Within r2SCAN, Hf2Al3 (Fdd2) is found to have an atomic volume of 17.9 Å³/atom.
Ga<sub>2</sub>Pt<sub>4</sub>Ca (#140) (without spin polarization) was studied in r2SCAN, where its atomic volume equals 17.8 Å³/atom.
SnGe8Si (Cm) (no spin) was studied in r2SCAN, where its atomic volume equals 23.6 Å³/atom.
Within r2SCAN, Li2MgRuH6 (P-31m) is found to have an E<sub>f</sub> of -0.44 eV per atom.
Within r2SCAN, Os<sub>3</sub>ReB (#186) is found to have a theoretical band gap of 0.00 eV.
ordered Cs<sub>0.5</sub>Li<sub>0.5</sub>F (#15) was studied in r2SCAN, where its atomic volume equals 17.7 Å³/atom. In the lab, it shows a volume of 17.88 Å³/atom (diffraction).
Within r²SCAN+U, CaTi2O4 (Cmcm) (no spin) is found to have a volumetric mass density of 4.39 g cm⁻³ and a density of states at the Fermi level of 0.382 per eV per atom.
LiBeBO3 (P-1) was studied in HSE06, where its theoretical band gap equals 8.15 eV.